At the r2SCAN level, monoclinic TiVSi2 (P2/m) shows a density of states within about 0.2 eV of the Fermi level of 0.650 states/eV per atom and a mean Fermi velocity of 3.710 10⁵ m/s.

According to SOGGA, tetragonal ordered Rh5Zn0.5Cd0.5 (I4/mmm) has a density of states within about 0.4 eV of the Fermi level of 1.197 states/eV per atom and an energy of mixing from Rh5Zn and Rh5Cd in the P4/mmm structure of 10.24 meV/atom.

According to r2SCAN, trigonal Al6N5P (P31m) (remark: doubtful) has a hole mass (harmonic mean over directions) of 0.871 m_e.

According to LC-ωPBE+SOC, K3Li3P2 (R-3m) has a theoretical band gap of 6.21 eV.

At the rVV10 level, monoclinic ordered MgBr0.5I1.5 (Pm) shows a hole mass (harmonic mean over directions) of 0.674 m_e, a shear modulus (Hill average) of 10.12 GPa, a Young's modulus (Hill average) of 25.86 GPa and a Poisson's ratio (Hill average) of 0.278.

According to HSE06+D3(BJ), GdHBr2 (P63/mmc) has a net magnetic moment of 1.75 μB per atom.

At the PBEsol level, orthorhombic Ba2ZnO3 (Pnma) shows a transverse speed of sound in a polycrystal of 2.451 km/s and an elastic Debye temperature of 318.6 K.

According to r²SCAN+D3(BJ), orthorhombic ordered Cd0.5Hg0.5O (Pmmn) has a density of states within about 0.4 eV of the Fermi level of 0.269 states/eV per atom and a highest zone-centre vibration of the computed cell of 384.8 cm⁻¹.

At the HSE03 level, orthorhombic Nb2TaTiSi2 (Immm) shows a theoretical band gap of 0.00 eV.

According to PBEsol, tetragonal MoInO4 (I41md) has an elastic constant C13 of 147.3 GPa, an elastic constant C33 of 355.8 GPa, an elastic constant C44 of 75.50 GPa, a highest zone-centre vibration of the computed cell of 707.5 cm⁻¹, a largest spin moment on one atom of 0.528 μB and a Poisson's ratio (Hill average) of 0.354.

According to HSE06, tetragonal SnSi5 (I-4m2) (at 3 GPa) has a theoretical smallest direct gap of 0.893 eV.

At the PBEsol+DMFT level, tetragonal Ni6GaAs (P4/mmm) shows a largest lasting moment of a d shell in the paramagnet of 0.118 μB, a largest instantaneous moment of a d shell of 1.012 μB and a mass enhancement of the quasiparticles of 1.610.

At the BLYP level, trigonal Al3AsSb2 (P3m1) (remark: doubtful: the gap is so narrow that the bands may be inverted) shows a mean electron effective mass of 0.06 electron masses.

According to rev-vdW-DF2, 1T-ZrS2 has a theoretical band gap of 0.74 eV. As measured, ZrS2 (P-3m1) has a band gap of 1.68 eV (1T octahedral layered).

At the PET-OMat-S (machine-learned potential) level, Ca2In3GaTe8 (Pm) (+2.4% biaxial strain in the (010) plane) (remark: without LO-TO splitting) shows a highest zone-center phonon frequency of 198 cm⁻¹.

According to HSE06, TiWInC (P63mc) has a theoretical band gap of 0.00 eV.